DFT results

## silver lithium tantalum sulfide AgLiTa2S6 [Cmmm, orthorhombic]
DFT-r2SCAN results
lattice parameter a: 9.187 Å
b-axis lattice constant: 9.211 Å
c lattice constant: 4.749 Å
D_calc: 5.529 g/cm3
⟨dNN⟩: 2.486 Å
shortest Ta–X distance (X in the first shell): 2.374 Å

## cobalt pentlandite (Co9S8)
DFT-r2SCAN results
lattice parameter a: 9.716 Å
D_calc: 5.699 g/cm3
⟨dNN⟩: 2.128 Å
shortest S–X distance (X in the first shell): 2.080 Å
distance from S to its farthest first-shell neighbor: 2.320 Å
experimental value: a = 9.93 Å (X-ray powder diffraction), density 5.321 g/cm³ (pycnometry)

## ordered Sc0.8Al0.2N [C2/m, monoclinic], under biaxial strain of +2% in the (010) plane
DFT-PBE results
lattice parameter a: 10.61 Å
b-axis lattice constant: 3.113 Å
c lattice constant: 7.846 Å
D_calc: 4.062 g/cm3
⟨dNN⟩: 2.204 Å
shortest Sc–X distance (X in the first shell): 2.217 Å

## InBAsP [Pmn21, orthorhombic]
DFT-PBEsol results
lattice parameter a: 3.691 Å
b-axis lattice constant: 7.598 Å
c lattice constant: 5.325 Å
D_calc: 5.149 g/cm3
⟨dNN⟩: 2.125 Å
shortest In–X distance (X in the first shell): 2.486 Å

## intermetallic Ni5Au2 [C2/m, monoclinic], under biaxial strain of -3% in the (001) plane
DFT-PBE results
lattice parameter a: 8.126 Å
b-axis lattice constant: 3.551 Å
c lattice constant: 6.209 Å
D_calc: 12.86 g/cm3
⟨dNN⟩: 2.528 Å
shortest Ni–X distance (X in the first shell): 2.499 Å

## intermetallic Pd2Cu [Cmcm, orthorhombic], external pressure of 8 GPa
DFT-PBEsol results
lattice parameter a: 3.674 Å
b-axis lattice constant: 11.32 Å
c lattice constant: 3.770 Å
D_calc: 11.71 g/cm3
⟨dNN⟩: 2.604 Å
avg. NN distance at the Cu site (12 neighbors): 2.637 Å

## tetragonal Nb5Ge3
DFT-PBE results
lattice parameter a: 6.707 Å
c lattice constant: 12.07 Å
D_calc: 8.349 g/cm3
⟨dNN⟩: 2.642 Å
experimental value: a = 10.165, c = 5.135 Å (tetragonal, X-ray diffraction), density 8.55 g/cm³ (W5Si3 type, X-ray density)

## yttrium aluminum silicide YAl2Si2 [P-3m1, trigonal], +2.4% [1-100] uniaxial strain
DFT-r2SCAN results
lattice parameter a: 4.248 Å
c lattice constant: 6.566 Å
D_calc: 3.272 g/cm3
⟨dNN⟩: 2.597 Å
shortest Al–X distance (X in the first shell): 2.504 Å
distance from Al to its farthest first-shell neighbor: 2.526 Å
experimental value: unstrained YAl2Si2 (P-3m1): a = 4.195, c = 6.581 Å (diffraction)

## PbSb2Te4, free-standing 2D crystal
DFT-PBEsol results
lattice parameter a: 4.306 Å
⟨dNN⟩: 3.056 Å
thickness t measured between outermost atomic centres: 11.11 Å

## ordered MoS0.5Se1.5 [P-3m1, trigonal], under biaxial strain of +0.75% in the (0001) plane
r2SCAN+D3(BJ) results
lattice parameter a: 3.290 Å
c lattice constant: 25.61 Å
D_calc: 6.376 g/cm3
⟨dNN⟩: 2.491 Å
shortest Mo–X distance (X in the first shell): 2.422 Å
distance from Mo to its farthest first-shell neighbor: 2.531 Å

## lithium silver oxide LiAg3O2 [Ibam, orthorhombic]
DFT-PBEsol results
lattice parameter a: 5.920 Å
b-axis lattice constant: 9.801 Å
c lattice constant: 5.638 Å
D_calc: 7.361 g/cm3
⟨dNN⟩: 2.056 Å
shortest Ag–X distance (X in the first shell): 2.103 Å
experimental value: a = 5.974, b = 9.945, c = 5.694 Å (diffraction, on the paper's own axes), density 7.04 g/cm³

## sodium tetrathioantimonate [I-43m, cubic], external pressure of 0.5 GPa
DFT-r2SCAN results
lattice parameter a: 7.116 Å
D_calc: 2.940 g/cm3
⟨dNN⟩: 2.561 Å
shortest S–X distance (X in the first shell): 2.345 Å
distance from S to its farthest first-shell neighbor: 2.345 Å
(V − V0)/V0: -2.033 %
experimental value: Na3SbS4 (cubic, I-43m) at ambient pressure: a = 7.191 Å